First-principles data

crystal & space group & system & observed & functional & result \\
\hline
Ga3WN5 & P21 & - & - & r2SCAN meta-GGA & volume 13.0 Å³/atom \\
Co2N & Cmmm & - & Co2N (Pnnm): volume = 9.52 Å³/atom (diffraction) & r2SCAN meta-GGA & volume 9.4 Å³/atom \\
KMg2SbTe & Pnma & light: 638, lifetime: 1, gap: HSE06, bands: semilocal & - & AMSET (on r2SCAN's bands) & electron mobility (μ_e) of the cell's absorber 38.4 cm²/Vs; hole mobility in the cell 18.4 cm²/Vs \\
Ag4Se & P21/c & - & - & r2SCAN+rVV10 & enthalpy of formation -0.06 eV atom⁻¹ \\
LiCa2RhH5 & P4/mmm & - & - & r2SCAN meta-GGA & bulk modulus B_0 61 GPa \\
Cu4MgO5 & I4/m & - & - & HSE06 hybrid DFT & theoretical E_gap 3.03 eV \\
ZnNi2GeO5 & C2/c & - & - & r2SCAN+U & density 6.13 g/cm³; energy above the convex hull of competing phases 52 meV atom⁻¹ \\
eta-TiNi3 & - & - & - & r2SCAN meta-GGA & shear modulus 108 GPa; modulus of elasticity 277 GPa \\